Simulation summary

According to DFT-HSE06, NbTe3 [Cmcm, orthorhombic] has a calculated VBM–CBM gap of 0.0 eV.
At the DFT-PBEsol level, Ni3VTi2 [R-3m, rhombohedral] (-1% [1-100] uniaxial strain) shows a mean density of states in a window of roughly ±0.2 eV centred on E_F of 1.323 states/eV per atom, an E_strained − E_unstrained of 0.946 meV atom⁻¹ and a uniaxial stress σ (positive in tension) of -2.545 GPa.
According to SOGGA, RhZnTe [F-43m, cubic] (with the lattice vectors of MnRhTe) has a K_0 of 137 GPa.
According to evGW0@r2SCAN, Pb2Ba7Li2P12O40 [P-1, triclinic] has a calculated VBM–CBM gap of 7.2 eV.
According to MVS, α-quartz silicon dioxide (remark: doubtful) has a m_h* (harmonic average over directions) of 3.590 m_e.
At the PET-OMat-S (machine-learned potential) level, Co4SrBaO8 [P-31m, trigonal] (remark: not the ground state) shows a K_0 of 79 GPa.
According to SCAN+rVV10, Pt2ScY [P4/mmm, tetragonal] has a cell volume per atom of 19 Å^3/atom.
According to r2SCAN+rVV10, Sn4VS8Se2 [P3m1, trigonal] has a ΔH_f of -0.6 eV atom⁻¹.
At the PET-OMAD-S (machine-learned potential) level, ZnCdCaSe3 [Imm2, orthorhombic] shows a lowest optical phonon frequency at Γ (imaginary shown as negative) of 27.91 cm⁻¹.
At the DFT-HSE06 level, ZrBaPI [R3m, rhombohedral] (remark: doubtful: the average over energy may be far from the value at the Fermi level itself, and can even change the other way) shows a mean density of states in a window of roughly ±0.2 eV centred on E_F of 0.211 states/eV per atom.
At the DFT-HSE06 level, FeGe2F6 [P-1, triclinic] shows a magnetization M of 0.4 μ_B/atom.
At the DFT-HSE06 level, ZnY2GeN4 [I-42m] shows a cell volume per atom of 15 Å^3/atom.
According to DFT-HSE06, W2B (tungsten hemiboride) [I4/mcm, tetragonal] (3 GPa) has a mean density of states in a window of roughly ±0.2 eV centred on E_F of 0.423 states/eV per atom.
At the DFT (LDA) level, Ag3Sb2 [Ibam, orthorhombic] shows a calculated VBM–CBM gap of 0.0 eV.
At the DFT-PBEsol level, MgGaInS4 [R3m, rhombohedral] shows an average electron effective mass of 0.20 m_e.
At the WC level, GaSr4Si3 [Pmm2, orthorhombic] (-1% [001] uniaxial strain) shows a calculated VBM–CBM gap of 0.0 eV.
At the WC level, VNbRb2S4 [P-6m2, hexagonal] (remark: doubtful: it includes the strain energy of another functional's geometry) shows a ΔH_f of -1.1 eV atom⁻¹.
At the DFT-HSE06 level, orthorhombic strontium molybdenum trioxide (remark: doubtful) shows a mean density of states in a window of roughly ±0.2 eV centred on E_F of 0.344 states/eV per atom.
According to PET-OMAD-S (machine-learned potential), IrTi2WO8 [Cmm2, orthorhombic] has a cell volume per atom of 11 Å^3/atom.
According to r2SCAN+SOC, Hg2ZrSb [I-4m2, tetragonal] has a mean density of states in a window of roughly ±0.2 eV centred on E_F of 0.523 states/eV per atom and an average electron speed at the Fermi level of 4.315 10⁵ m/s.
According to SG4, GaInPSb [R3m, rhombohedral] (remark: doubtful: it includes the strain energy of another functional's geometry) has a ΔH_f of 0.0 eV atom⁻¹.
According to DFT-r2SCAN, Sc8Si4TeSe3 [R-3m, rhombohedral] has a cell volume per atom of 21 Å^3/atom.
At the DFT-PBEsol level, PdFeTi2Sb2 [I-42d, tetragonal] shows a cell volume per atom of 18 Å^3/atom.
At the DFT-r2SCAN level, Sn2Be2P3Sb [C2, monoclinic] (with the lattice vectors of Be2Sn2P3As) shows a K_0 of 90 GPa.
According to r2SCAN+rVV10, Re2Sn3Te10 [P-3m1] has a cell volume per atom of 29 Å^3/atom.
According to DFT-PBEsol, Co2Ag5S4Br [I4mm, tetragonal] (with the lattice vectors of Na5Co2S4Br) has a magnetization M of 0.0 μ_B/atom.
According to DFT-PBEsol, Zr6O3N [R-3] has a mean density of states in a window of roughly ±0.4 eV centred on E_F of 0.412 states/eV per atom and an energy relative to the R3 ordering of 3.489 meV atom⁻¹.
At the MS1 level, SnAu2Mn [Fm-3m, cubic] shows a mean density of states in a window of roughly ±0.2 eV centred on E_F of 0.252 states/eV per atom, an average electron speed at the Fermi level of 9.514 10⁵ m/s, a spin polarization near the Fermi level of -34.46 % and a largest on-site spin moment of 4.163 μ_B.
At the DFT-HSE06 level, Ag3K3SbAs [R3m, rhombohedral] (6 GPa) shows a volume change of -16.43 %.
According to DFT-PBEsol, Ge (germanium) [Ia-3, cubic] has a cell volume per atom of 21 Å^3/atom. When Ge (Fd-3m) is measured, the volume is 22.63 Å³/atom (298 K, diffraction).
At the r2SCAN+D4 level, C7Br9N [Fdd2] (remark: doubtful) shows an average electron effective mass of 3.61 m_e.
At the rVV10 level, TaV2WTe8 [Imm2] shows a crystal density of 7.654 g cm⁻³, an average nearest-neighbor distance of 2.761 Å, a lattice parameter along the a axis of 3.680 Å, a unit-cell parameter b of 27.56 Å, a unit-cell edge length c of 6.363 Å and an average of the 6 shortest interatomic distances from the V site of 2.744 Å.